Compound & Symmetry & Functional & Remark & Formation enthalpy [eV/atom] & observed \\
\hline
Al$_{3}$NP$_{2}$ & P3m1 & r2SCAN & - & -0.73 & - \\
InAl$_{2}$As$_{2}$Sb & I$\bar{4}$m2 & PBE & - & -0.28 & - \\
Ge$_{5}$C$_{3}$ & P$\bar{4}$3m & r2SCAN & doubtful: it includes the strain energy of another functional's geometry & 0.57 & - \\
MgSiSe3 & R-3 & PBEsol & - & -0.64 & - \\
InBSbP & P3m1 & PBEsol & - & -0.02 & - \\
TiCu & Pnma & PBEsol & - & -0.04 & TiCu (P4/nmm): formation enthalpy = -22.25 kJ/mol (calorimetry) \\
Cu2InGaO4 & R-3m & PBEsol & - & -1.25 & - \\
TaSiC$_{2}$ & R$\bar{3}$m & PET-MAD-S 1.6 (machine-learned potential) & - & 0.15 & - \\
HgCdS$_{2}$ & R3m & LDA & - & -0.45 & - \\
ZrWC$_{2}$ & P$\bar{6}$m2 & PBEsol & - & -0.46 & - \\
Ge$_{2}$C & I4$_{1}$/amd & LDA & - & 0.61 & - \\
AlScIn2N4 & R3m & vdW-DF-cx & - & -0.91 & - \\
TiNbCu2 & Pmmm & PET-OMat-S (machine-learned potential) & - & 0.02 & - \\
lithium nitrate & R$\bar{3}$c & PBEsol & - & -1.10 & formation enthalpy = -115 kcal/mol, or -0.997 eV/atom \\
beta-sodium azide & - & AM05 & - & -0.10 & formation enthalpy = 21.7 kJ/mol (298.15 K) \\
RuTi$_{2}$C$_{2}$N & P$\bar{3}$m1 & PBE & doubtful: it includes the strain energy of another functional's geometry & -0.61 & - \\